First-principles data

- TiSn3O8 (space group Immm): HSE06 average volume per atom 11.6 Å3/atom
- MgHfIr2 (space group #123): GGA-PBEsol average volume per atom 15.9 Å3/atom
- TaSiGe (space group Fmm2): r²SCAN average volume per atom 15.3 Å3/atom
- Mg3Y2Au2 (space group #65): rev-vdW-DF2 average volume per atom 24.0 Å3/atom
- CsAlBiH (space group #156): r²SCAN average volume per atom 30.4 Å3/atom
- Cu3AgZn2Si2S8 (space group #1): HSE06 average volume per atom 18.9 Å3/atom
- RuCuAl3 (space group I4mm): GGA-PBEsol average volume per atom 13.5 Å3/atom
- HfSbTe4 (space group C2/m): rVV10 average volume per atom 32.9 Å3/atom
- Hf2Nb3MoN6 (space group #38): PET-OMAD-S (machine-learned potential) average volume per atom 10.6 Å3/atom
- RuSeTe (space group P21/c): GGA-PBEsol average volume per atom 20.2 Å3/atom
- α-Po: HSE06 average volume per atom 36.2 Å3/atom [measured: volume 37.43 Å³/atom (283 K, diffraction)]
- zircon-type YCrO4: GGA-PBEsol average volume per atom 13.0 Å3/atom [measured: volume 13.17 Å³/atom (diffraction)]
- Mg5Zn4 (space group #139): PET-MAD-S 1.6 (machine-learned potential) average volume per atom 18.1 Å3/atom
- SbVO4 (space group P21/c): GGA-PBEsol (remark: not the ground state) average volume per atom 11.0 Å3/atom
- Y2NiF8 (space group #12): HSE06 average volume per atom 13.2 Å3/atom
- Ti2Pt3 (space group #63): GGA-PBEsol average volume per atom 15.3 Å3/atom
- Ti3GaC (space group #63): HSE06 average volume per atom 13.9 Å3/atom
- TiNb2Zn6 (space group #191): GGA-PBEsol average volume per atom 14.9 Å3/atom
- Cs2AsF5 (space group #107): GGA-PBEsol average volume per atom 22.3 Å3/atom
- Fe4NiIn2 (space group #12): PET-OMat-S (machine-learned potential) average volume per atom 14.1 Å3/atom
- Ir3Rh2Cu2 (space group Imm2): GGA-PBEsol average volume per atom 13.2 Å3/atom
- Mg4Ag5Sn (space group #123): r²SCAN average volume per atom 18.8 Å3/atom
- CaLaPtSi (space group Pm): r²SCAN average volume per atom 25.1 Å3/atom
- ordered SrTe0.75Se1.25 (space group #1): r²SCAN average volume per atom 32.3 Å3/atom